First-principles data

## orthorhombic Bi2O2S (No. 58), at 8 GPa
DFT-HSE06 results
computed band gap: 1.50 eV

## monoclinic SO3 (No. 14), +3% biaxial strain in the (010) plane
PBE0-1/3 results
computed band gap: 9.26 eV

## SrSn2As2 (R-3m)
DFT-PBEsol results
computed band gap: 0.00 eV

## MnTe (Cmc21)
DFT-HSE06 results
computed band gap: 2.90 eV
measured: MnTe (NiAs type, P63/mmc): band gap = 1.27 eV

## cubic CaInLaGa (No. 216)
DFT-r2SCAN results
computed band gap: 0.00 eV

## monoclinic CuSn2GaO4 (No. 12), +3% uniaxial strain along [001], other dimensions held
PBEsol+U results
computed band gap: 1.22 eV

## hexagonal Ni3Sn, +1.6% biaxial strain in the (10-10) plane, other dimensions held
DFT-HSE06 results
computed band gap: 0.00 eV
measured: unstrained Ni3Sn (P63/mmc): band gap = 0 eV (a metal, no gap)

## Zn4SeSPo2 (I-4), +2% uniaxial strain along [110]
DFT-PBEsol results
computed band gap: 0.34 eV